{"formula": "Ge2Pt3Si2", "sg": "P-1", "case": "Ga-on-Ge substitution, 1 in 10", "xc": "r²SCAN", "DOS within ~0.4 eV of E_F [states/eV per atom]": 0.291}
{"formula": "Cr2Fe5", "sg": "I4/mmm", "xc": "MEAM (force field)", "average volume per atom [Å3/atom]": 12}
{"formula": "Al5Ni2Pt2Ru", "sg": "P4mm", "case": "neutral Pt-on-Ni antisite (14-fold site), 40-atom cell, from the pure elements", "xc": "PET-OMat-S (machine-learned potential)", "formation enthalpy [eV]": -0.7}
{"formula": "EuGe3Pt", "sg": "I4mm", "xc": "PBEsol", "average volume per atom [Å3/atom]": 20, "experiment": "volume 20.05 Å³/atom (293 K, diffraction)"}
{"formula": "AuO6Sc3(100) surface", "sg": "P-1", "case": "9.6 Å film", "xc": "MS-B86bl", "electron affinity (EA) [eV]": 3.1}
{"formula": "cesium cobalt trichloride", "sg": "P6_3/mmc", "case": "Fe-on-Co substitution, 1 in 6", "xc": "PBEsol", "DOS within ~0.4 eV of E_F [states/eV per atom]": 0.650, "spin polarisation near the Fermi level [%]": -86.75, "total magnetic moment per cell [μ_B]": 19, "maximum local spin moment [μ_B]": 3.611}
{"formula": "CaS2Y(110) surface", "sg": "P4/mmm", "case": "5.5 Å film", "xc": "LDA", "remark": "doubtful", "E_vac − E_F [eV]": 2.6}
{"formula": "LuO4Y(010) surface", "sg": "Cm", "case": "7.3 Å film", "xc": "TM", "ionization potential [eV]": 4.1}
{"formula": "Ti5C3P2", "sg": "R-3m", "case": "neutral Ti vacancy (site 1 of 3), 40-atom cell", "xc": "r²SCAN", "mean radial shift ⟨Δr⟩ of the defect's first neighbours (negative if inward) [Å]": 0.102, "maximum host-atom displacement Δr_max [Å]": 0.103}
{"formula": "Sn5Te6", "sg": "C2/m", "xc": "LDA", "DOS within ~0.4 eV of E_F [states/eV per atom]": 0.514}
{"formula": "InSnSr2", "sg": "P2_1/m", "case": "Ca-on-Sr substitution (next to 4 In and 3 Sn), 1 in 16", "xc": "r2SCAN+D3(BJ)-ATM", "remark": "doubtful: it includes the strain energy of another functional's geometry", "substitutional energy [eV]": 0.1}
{"formula": "Ga2MgTe4", "sg": "I-4", "case": "Bi-on-Mg substitution, 1 in 5", "xc": "PET-OMat-S (machine-learned potential)", "substitutional energy [eV]": 2.2}
{"formula": "ordered In0.5Al0.5N", "sg": "Pmn2_1", "case": "neutral vacancy on the N sublattice (site 2 of 4), 32-atom cell, from the pure elements", "xc": "PBEsol", "formation enthalpy [eV]": 2.1}
{"formula": "Bi2CaP2Pt7", "sg": "I4/mmm", "xc": "PBEsol", "DOS within ~0.4 eV of E_F [states/eV per atom]": 0.353}
{"formula": "Ta2PtAl3", "sg": "P63/mmc", "xc": "WC", "DOS within ~0.4 eV of E_F [states/eV per atom]": 0.386}
{"formula": "Ga2MgSrZn(100) surface", "sg": "I-4m2", "case": "6.5 Å film", "xc": "r²SCAN", "average nearest-neighbor distance [Å]": 2.731, "vertical distance between the film's topmost and bottommost nuclei [Å]": 4.576, "minimum distance between any two atoms [Å]": 2.536}
{"formula": "Ni5Sc", "sg": "P6/mmm", "xc": "PBEsol", "average volume per atom [Å3/atom]": 12, "experiment": "volume 12.34 Å³/atom (diffraction)"}
{"formula": "F6NiPd(11-20) surface", "sg": "R-3", "case": "4.9 Å film", "xc": "PBEsol", "magnetization M [Bohr magnetons per atom]": 0.2}
{"formula": "Hf2Se8SnZr", "sg": "P2/m", "xc": "r2SCAN+D3(BJ)", "a-axis length [Å]": 6.576, "b [Å]": 3.772, "c [Å]": 12.43}
{"formula": "C15 Co2Ti", "sg": "Fd-3m", "case": "Al-on-Co substitution, 1 in 16", "xc": "PBEsol", "substitutional energy [eV]": -0.4}
{"formula": "Cd2MgS3", "sg": "Cm", "case": "neutral vacancy on the S sublattice (site 3 of 6), 36-atom cell, from the pure elements", "xc": "PBEsol", "formation enthalpy [eV]": 2.9}
{"formula": "GaHfMn4", "sg": "F-43m", "case": "neutral Ga-on-Hf antisite, 24-atom cell", "xc": "r²SCAN", "mean radial shift ⟨Δr⟩ of the defect's first neighbours (negative if inward) [Å]": -0.036, "maximum host-atom displacement Δr_max [Å]": 0.072}
{"formula": "ordered Si0.5Sn0.5", "sg": "Pmm2", "xc": "vdW-DF3-opt2", "theoretical gap between the highest occupied and lowest unoccupied levels [eV]": 0.000}
{"formula": "As2BK3(110) surface", "sg": "C2/c", "case": "19.0 Å film", "xc": "r2SCAN+D3(BJ)-ATM+SOC", "electron affinity (EA) [eV]": 1.3}